Simulation summary

According to DFT (PBE), yttrium scandate (YScO3) in P63/mmc (-1.5% equibiaxial strain in (0001)) has an electron effective mass of 0.89 m₀.
At the DFT (PBEsol) level, CdZn3Se4 in P3m1 shows a density ρ of 5.463 g/cm³, a mean nearest-neighbor separation of 2.462 Å, an a-axis lattice constant of 4.046 Å, a c-axis length of 13.39 Å and a ⟨d⟩ from the Se site to its 4 NNs of 2.491 Å.
According to PET-OMat-S (machine-learned potential), ordered Ta0.375Nb0.625P in P3m1 has an elastic stiffness c44 of 181.6 GPa, a Voigt-Reuss-Hill Poisson ratio ν_VRH of 0.240, a polycrystalline P-wave velocity of 6.572 km/s, a transverse wave speed cT in a polycrystalline solid of 3.845 km/s and a Debye characteristic temperature from elastic data of 502.6 K.
At the LAK level, BAlNSb in Pmm2 shows a density of states N(E) averaged over approximately EF ± 0.2 eV of 0.234 states/eV per atom and a mean Fermi velocity ⟨vF⟩ of 7.362 10⁵ m/s.
According to PET-OMAD-S (machine-learned potential), ordered Zr0.5Ti0.5O2 in Cmmm (-1.6% equibiaxial strain in (100)) (remark: without LO-TO splitting) has an ω_max(Γ) of 802 cm^-1. As measured, unstrained Zr0.5Ti0.5O2 (zirconium titanate, Zr/Ti disordered, Pbcn) has a highest zone-centre phonon of 790 cm⁻¹ (powder, Raman spectroscopy).
At the PET-MAD-S 1.6 (machine-learned potential) level, a 2D slab of ZrAsBr shows a frequency of the lowest Γ-point optical mode (negative values denote imaginary frequencies) of 92.89 cm^-1.
According to PBEsol+SOC, a 2D slab of CuZnAsBr has a density of states N(E) averaged over approximately EF ± 0.2 eV of 0.241 states/eV per atom.
At the DFT (PBE) level, CoPt in Pm-3m shows an enthalpy of formation of 0.09 eV per atom. Measurements on CoPt (P4/mmm) find a formation enthalpy of -26.8 kJ/mol, or -0.139 eV/atom (ordered).